First-principles data

formula & symmetry & case & method & remark & result & lab value \\
\hline
Zn₂SeTe & R3m & V_{Te}⁰ defect, 28-atom cell, chemical potentials of the pure elements & LDA & doubtful: it includes the strain energy of another functional's geometry & formation energy 3.0 eV & - \\
BiSb3Se6 & - & sheet & LDA & - & ionization potential (IP) 5.7 eV & - \\
(100) In₄CuAg surface & I422 & 6.8 Å thin film & PBEsol & - & ⟨d_NN⟩ 2.722 angstrom; vertical distance between the film's topmost and bottommost nuclei 5.501 angstrom; closest atom–atom distance 2.694 angstrom & - \\
Ge₃SiO₈ & C2/m & - & SevenNet-l3i5+D3(BJ) (machine-learned potential) & - & cell volume per atom 9 Å^3/atom & - \\
(112̄0) MoTiN₂ surface & P6̄m2 & 7.0 Å thin film & PBEsol & - & calculated band gap 0.0 eV & - \\
rutile (titanium dioxide) & - & (100) surface plane, 4.6 Å thin film & PBE & - & ionization potential (IP) 8.0 eV & TiO2 (P42/mnm): ionisation energy = 7.67 eV (single crystal, (110) face, UPS work function plus XPS valence-band edge) \\
Ti2Sn2S5Se3 & Pm & - & r2SCAN+D3(BJ) & - & formation enthalpy -0.9 eV per atom & - \\
Sn₃SiO₈ & P2/m & - & PBEsol & - & formation enthalpy -1.9 eV per atom & - \\
Sn₂GeSSe₅ & P1 & Cuᵢ⁰ defect, 36-atom cell, chemical potentials of the pure elements & PET-OMAD-S+D3(BJ) (machine-learned potential) & - & formation energy 0.1 eV & - \\
MoH & P42/mmc & F substituting for H, 25% F & PBE & - & length of lattice vector a 3.011 angstrom; unit-cell parameter c 4.725 angstrom; doped-site bond distance d_avg, averaged over the 4 nearest neighbours 2.172 angstrom; volume change per atom 12.67 % & - \\
(112̄0) cadmium hafnate surface & R3c & 11.0 Å thin film & PBEsol & - & calculated minimum vertical band gap 2.276 eV & - \\
Ir₂CeP₂ & P4/nmm & - & LDA & - & DOS within ~0.2 eV of E_F 0.608 states/eV per atom & - \\
Ge2BiSbTe5 & Cm & - & PBEsol & - & closest atom–atom distance 2.747 angstrom & - \\
(100) ZrHfS₄ surface & I4̄m2 & 10.1 Å thin film & PBE & - & ionization potential (IP) 6.1 eV & - \\
Ti₃YBa₂O₈ & P4/mmm & - & PBE & - & DOS within ~0.4 eV of E_F 0.318 states/eV per atom & - \\
(101̄0) Al₂Ru surface & P3̄m1 & 19.8 Å thin film & PBEsol & - & γ_surf 1.8 J m-2 & - \\
La3Mg & Pm-3m & (111) surface, 14.5 Å film & PBE & - & electron work function 3.1 eV & - \\
(0001) TaSi surface & P6₃/mmc & 4.9 Å thin film & PBEsol & doubtful: it includes the strain energy of another functional's geometry & γ_surf 1.6 J m-2 & - \\
Fe3Ni & Fm-3m & - & LDA & - & DOS within ~0.2 eV of E_F 1.271 states/eV per atom; average electron speed at the Fermi level 1.939 10⁵ m/s; spin polarization near the Fermi level -59.14 %; largest on-site spin moment 2.597 μB & - \\
Ni₃CoSi₄ & Pm & V_{Ni}⁰ defect (site 2 of 3), 32-atom cell, chemical potentials of the pure elements & PBEsol & - & formation energy 2.1 eV & - \\
Al₂VTi₃C₂ & P3m1 & - & r2SCAN & - & DOS within ~0.4 eV of E_F 0.422 states/eV per atom & - \\
berlinite aluminum phosphate & P3₁21 & - & PBEsol & doubtful: it includes the strain energy of another functional's geometry & formation enthalpy -2.6 eV per atom & formation enthalpy = -1733.4 kJ/mol, or -2.9942 eV/atom (berlinite, 298.15 K) \\
(010) Al₂GaInP₄ surface & Cm & 4.0 Å thin film & PBEsol & - & conduction band minimum below the vacuum level 3.6 eV & - \\
(110) TiZrSi₄ surface & F222 & 8.6 Å thin film & PBE & - & electron work function 4.0 eV & - \\
L12 Pt3Fe & Pm-3m & (111) surface, 8.9 Å film & MEAM (force field) & not the ground state & γ_surf 2.1 J m-2 & - \\
FeNiF4 & Cmmm & (010) surface, 6.7 Å film & PBEsol & - & ⟨d_NN⟩ 2.008 angstrom; vertical distance between the film's topmost and bottommost nuclei 6.183 angstrom; closest atom–atom distance 1.979 angstrom & - \\
(100) Al₄YN₅ surface & C2/m & 17.4 Å thin film & PBEsol & - & ⟨d_NN⟩ 1.987 angstrom; vertical distance between the film's topmost and bottommost nuclei 16.75 angstrom; closest atom–atom distance 1.860 angstrom & - \\
BiYbSb & Amm2 & - & PBE & - & cell volume per atom 29 Å^3/atom & - \\
BaSrZr2O6 & I-42m & (100) surface, 5.9 Å film & MACE-MPA-0+D3(BJ) (machine-learned potential) & - & γ_surf 1.2 J m-2 & - \\
PdTa2S2Se4 & Cm & - & PBEsol & doubtful: it includes the strain energy of another functional's geometry & formation enthalpy -0.8 eV per atom & - \\
SnGe & Imm2 & In substituting for Sn (site 5 of 5), 1 in 15 & r2SCAN & - & DOS within ~0.4 eV of E_F 0.113 states/eV per atom & - \\
Cu₂Mg & Fd3̄m & - & LDA (VWN) & - & DOS within ~0.4 eV of E_F 0.405 states/eV per atom & - \\